Simulation summary

1. Ti5Mo in P-1, neutral Ti vacancy (13-fold site), 36-atom cell: HSE06 hybrid DFT density of states within about 0.4 eV of the Fermi level 0.790 states/eV per atom
2. AlMg2Pd4Y in No. 166, (10-10) slab, 6.5 Å film: r2SCAN meta-GGA (remark: doubtful) density of states within about 0.2 eV of the Fermi level 0.371 states/eV per atom
3. Rh4Ru in No. 166, (10-11) slab, 6.9 Å film: DFT (PBEsol) work function 4.9 eV
4. Cs2AgIrCl6 in Fm-3m: PET-OMat-S (machine-learned potential) (remark: without LO-TO splitting) top optical phonon 300 cm-1
5. CrTa3W4 in No. 123, substitutional vanadium impurity at the tungsten site (14-fold site), 1 in 16: optB86b-vdW (remark: doubtful: it includes the strain energy of another functional's geometry) substitution energy 0.0 eV
6. half-Heusler HfRhAs in F-43m, neutral Hf vacancy, 24-atom cell, from the pure elements: DFT (PBEsol) defect formation energy 4.5 eV
7. PSc5Se4 in No. 87, (100) slab, 8.5 Å film: HSE03 computed band gap 0.0 eV
8. Ga3Mg in No. 139, Li(Ga) center (site 1 of 2), 16.7% Li: r2SCAN meta-GGA lattice constant a 4.087 Å, lattice constant c 8.336 Å, mean distance from the doped site to its 12 nearest neighbours 2.901 Å, change in volume per atom -2.406 %
9. HfNb5Pd4Al6 in Amm2: HSE12s computed band gap 0.0 eV
10. WN2 in P6422: r²SCAN+D3(BJ) volume 21 Å³/atom; vs lab value: WN2 (R-3m): volume 13.18 Å³/atom (diffraction)
11. CrGaSe3 in No. 36, sheet, 1 layer: DFT-LDA (remark: doubtful: it includes the strain energy of another functional's geometry) energy of formation -0.5 eV/atom
12. Ag2AsSbSe4 in No. 10: PET-OMat-S (machine-learned potential) energy of mixing from SbAgSe2 and AsAgSe2 in the R-3m structure 7.462 meV/atom
13. Ge3La3Pd in No. 44, (100) slab, 10.6 Å film: HSE06 hybrid DFT (remark: doubtful: it includes the strain energy of another functional's geometry) surface energy 1.0 J/m2
14. CuFePd2, (100) film, about 8 Å thick ({110} on the underlying tetragonal axes), with Ni for the outermost Cu: HSE06 hybrid DFT (remark: doubtful: the cells may be in different spin or electronic states, so their differences needn't come from the stated change) density of states within about 0.2 eV of the Fermi level 0.243 states/eV per atom, spin polarisation near the Fermi level -9.18 %, largest spin moment on one atom 3.596 μB
15. orthorhombic PtSi, Fe(Pt) center, 1 in 16: HSE06 hybrid DFT density of states within about 0.4 eV of the Fermi level 0.195 states/eV per atom
16. BMgPdRh2 in No. 10, Li(Pd) center, 1 in 6: r2SCAN meta-GGA substitution energy 0.0 eV
17. scheelite-type NaO4Re, (101) slab, 9.8 Å film: AM05 surface energy 0.2 J/m2
18. Pt3Ga, (101) film, about 9 Å thick: DFT (PBEsol) lattice constant a 5.472 Å, lattice constant b 5.522 Å, mean distance to the nearest neighbour 2.575 Å, height between the outermost atoms 6.963 Å
19. In3Ga3Se8 in R-3m: r2SCAN meta-GGA lattice constant a 7.988 Å, lattice constant c 18.97 Å
20. CaO6V2 in No. 15, (001) slab, 8.3 Å film: DFT (PBEsol) ionization energy 6.8 eV
21. CaClSTl in No. 160, sheet, 1 layer: DFT-LDA (remark: doubtful: it includes the strain energy of another functional's geometry) energy of formation -1.6 eV/atom
22. CoGaHfRh in No. 216, (110) slab, 4.3 Å film: DFT (PBEsol) density of states within about 0.2 eV of the Fermi level 0.540 states/eV per atom, largest spin moment on one atom 0.000 μB
23. Cr2Pt8V in No. 71, (001) slab, 11.5 Å film: HSE06 hybrid DFT (remark: doubtful: it includes the strain energy of another functional's geometry) surface energy 1.9 J/m2
24. HgO3V in No. 2, sheet, 2 layers: EV93 electron affinity 4.8 eV
25. BCuO2 in No. 122, Al(B) center, 1 in 10: DFT-LDA (remark: doubtful: it includes the strain energy of another functional's geometry) substitution energy -1.6 eV
26. Ag3KS4Zr in No. 215: G0W0+BSE refractive index at 589 nm with excitons 2.364
27. MoS2Te2W, sheet: DFT (PBEsol) (remark: doubtful) ionization energy 4.5 eV
28. Se in No. 63: DFT (PBEsol) computed band gap 0.0 eV; vs lab value: Se (hexagonal tellurium structure): band gap 1.8 eV (298 K)
29. Hf3S6Se4Ta2 in No. 8: rev-vdW-DF2 energy of formation -1.3 eV/atom
30. NbO10SbTa2 in No. 8: DFT (PBEsol) computed widest gap near the Fermi level 2.286 eV, computed gap between filled and empty levels 2.286 eV
31. Al3B2In3N8 in No. 35: M06-2X computed widest gap near the Fermi level 5.477 eV, computed gap between filled and empty levels 5.477 eV
32. Ni2SnU2 in No. 127, Co(Ni) center, 25% Co: WC density of states within about 0.4 eV of the Fermi level 1.925 states/eV per atom, spin polarisation near the Fermi level 17.02 %, net spin moment of the cell 1.759 μB, largest spin moment on one atom 0.420 μB